Computed values

Hf2W2N3 in Imm2 (-3% biaxial strain in the (010) plane) was studied in DFT-r2SCAN, where its average DOS within approximately ±0.2 eV of the Fermi level equals 0.428 states/eV per atom, its strain-induced change in total energy equals 51.26 meV/atom and its mean in-plane stress (negative in compression) equals -24.60 GPa.

Nb2GeAs3 in P-4m2 was studied in r2SCAN+rVV10, where its average DOS within approximately ±0.2 eV of the Fermi level equals 0.242 states/eV per atom.

Within rMS-RPBEl, yttrium platinum phosphide (YPt2P2) in P4/nmm is found to have an average DOS within approximately ±0.2 eV of the Fermi level of 0.225 states/eV per atom.

Fe3Ge in Pm-3m was studied in TM, where its average DOS within approximately ±0.2 eV of the Fermi level equals 0.660 states/eV per atom, its ⟨v_F⟩ equals 2.822 10⁵ m/s, its DOS spin polarization near E_F equals -39.91 % and its highest spin moment of any atom equals 2.187 μ_B. When it is measured, the ordered moment is 2.2 μB (for Fe, by magnetisation measurements).

Within optB88-vdW, BaAg2Bi4 in Cmmm (remark: doubtful) is found to have an average DOS within approximately ±0.2 eV of the Fermi level of 0.448 states/eV per atom.

Within DFT-r2SCAN, MnBSi in P21/m is found to have an average DOS within approximately ±0.2 eV of the Fermi level of 0.176 states/eV per atom.

the Ti-Mg compound Ti5Mg3 in Cmmm was studied in r2SCAN+SOC, where its average DOS within approximately ±0.2 eV of the Fermi level equals 1.363 states/eV per atom.

the Hf-Zn-Ga compound HfZnGa in P63/mmc was studied in vdW-DF3-opt2, where its average DOS within approximately ±0.2 eV of the Fermi level equals 0.362 states/eV per atom.

Within HSEsol, lanthanum gallium indium oxide (La2Ga2In2O) in I4/mmm (remark: doubtful: the average over energy may be far from the value at the Fermi level itself, and can even change the other way) is found to have an average DOS within approximately ±0.2 eV of the Fermi level of 0.448 states/eV per atom.

nickel silver bromide (NiAgBr6) in C2/m was studied in HSE06+D3(BJ), where its average DOS within approximately ±0.2 eV of the Fermi level equals 0.282 states/eV per atom.

Within DFT-HSE06, the Ag-Zn compound Ag3Zn in Pm-3m is found to have an average DOS within approximately ±0.2 eV of the Fermi level of 0.224 states/eV per atom and a ⟨v_F⟩ of 15.08 10⁵ m/s.

Within DFT-r2SCAN, alpha′-Ag3In in Pm-3m (-1.2% uniaxial strain along [110]) is found to have an average DOS within approximately ±0.2 eV of the Fermi level of 0.282 states/eV per atom, a ⟨v_F⟩ of 12.86 10⁵ m/s, a strain-induced change in total energy of 0.507 meV/atom and an axial stress under uniaxial loading (tensile positive) of -0.784 GPa.

Within DFT-PBEsol, manganese aluminum oxide (MnAlO3) in R-3 (remark: not the ground state) is found to have an average DOS within approximately ±0.2 eV of the Fermi level of 0.585 states/eV per atom, a DOS spin polarization near E_F of 99.89 % and a highest spin moment of any atom of 3.608 μ_B.

tantalum vanadium germanide (TaVGe) in Imma was studied in DFT (LDA), where its average DOS within approximately ±0.2 eV of the Fermi level equals 0.750 states/eV per atom.

Ta5WMn4 in P4/mmm was studied in HISS, where its average DOS within approximately ±0.2 eV of the Fermi level equals 0.284 states/eV per atom.

Mn5Pt3 in P4/mmm was studied in BEEF-vdW, where its average DOS within approximately ±0.2 eV of the Fermi level equals 1.189 states/eV per atom, its DOS spin polarization near E_F equals 31.16 % and its highest spin moment of any atom equals 3.297 μ_B.

ZrPtAl in P-62m (-3% uniaxial strain along [1-100]) was studied in rev-vdW-DF2 (remark: doubtful: the average over energy may be far from the value at the Fermi level itself, and can even change the other way), where its average DOS within approximately ±0.2 eV of the Fermi level equals 0.667 states/eV per atom.

the Mo-Os compound MoOs3 in Pmmn was studied in OFR2, where its average DOS within approximately ±0.2 eV of the Fermi level equals 0.790 states/eV per atom.

Within MVS, the Rh-Ru-Al compound Rh2RuAl4 in R3m (remark: doubtful: the average over energy may be far from the value at the Fermi level itself, and can even change the other way) is found to have an average DOS within approximately ±0.2 eV of the Fermi level of 0.578 states/eV per atom.

Within DFT (LDA), Ge2Ga2Te5 in P-3m1 is found to have an average DOS within approximately ±0.2 eV of the Fermi level of 0.356 states/eV per atom.

Within WC, the Co-Ni-Al compound Co2NiAl4 in R-3m is found to have an average DOS within approximately ±0.2 eV of the Fermi level of 0.420 states/eV per atom.

Within DFT-PBEsol, InBi2 in P6/mmm (+1.6% uniaxial strain along [1-100], other dimensions held) is found to have an average DOS within approximately ±0.2 eV of the Fermi level of 0.514 states/eV per atom and an axial stress under uniaxial loading (tensile positive) of 0.851 GPa.

Within DFT-r2SCAN, scandium hafnium vanadium carbide (ScHf2VC4) in P2/m (-3% biaxial strain in the (010) plane) is found to have an average DOS within approximately ±0.2 eV of the Fermi level of 0.169 states/eV per atom and a mean in-plane stress (negative in compression) of -17.99 GPa.

the Mn-Au-Cd compound MnAu6Cd in C2/m was studied in WC, where its average DOS within approximately ±0.2 eV of the Fermi level equals 0.358 states/eV per atom, its DOS spin polarization near E_F equals -21.00 % and its highest spin moment of any atom equals 3.893 μ_B.

Within DFT (LDA), the Rh-Ga compound Rh3Ga in Fm-3m is found to have an average DOS within approximately ±0.2 eV of the Fermi level of 2.025 states/eV per atom, a ⟨v_F⟩ of 1.611 10⁵ m/s and a highest spin moment of any atom of 0.001 μ_B.

nickel germanide (Ni2Ge) in P63/mmc was studied in LAK, where its average DOS within approximately ±0.2 eV of the Fermi level equals 0.579 states/eV per atom.

Within DFT-r2SCAN, LaYZn2Ga2 in P-3m1 (on the lattice of SrYZn2Ga2) is found to have an average DOS within approximately ±0.2 eV of the Fermi level of 0.443 states/eV per atom.

HfTi2Cr2N5 in R-3m was studied in BEEF-vdW (remark: not the ground state), where its average DOS within approximately ±0.2 eV of the Fermi level equals 0.390 states/eV per atom and its highest spin moment of any atom equals 2.281 μ_B.

the Zr-Pd-Mn-Al compound Zr2PdMn3Al2 in P3m1 (+1.6% biaxial strain in the (10-10) plane) was studied in DFT-r2SCAN, where its average DOS within approximately ±0.2 eV of the Fermi level equals 0.439 states/eV per atom, its DOS spin polarization near E_F equals -30.19 % and its highest spin moment of any atom equals 3.948 μ_B.

Within DFT-PBEsol, the Mo-Zn compound MoZn in I4/mmm (-1% biaxial strain in the (100) plane) is found to have an average DOS within approximately ±0.2 eV of the Fermi level of 0.384 states/eV per atom, a strain-induced change in total energy of 3.178 meV/atom and a mean in-plane stress (negative in compression) of -3.501 GPa.

Mo2As3 in C2/m was studied in vdW-DF-cx, where its average DOS within approximately ±0.2 eV of the Fermi level equals 0.417 states/eV per atom.

Within MS0, the Mo-Fe compound Mo5Fe in C2/m is found to have an average DOS within approximately ±0.2 eV of the Fermi level of 0.732 states/eV per atom, a DOS spin polarization near E_F of 16.13 % and a highest spin moment of any atom of 2.273 μ_B.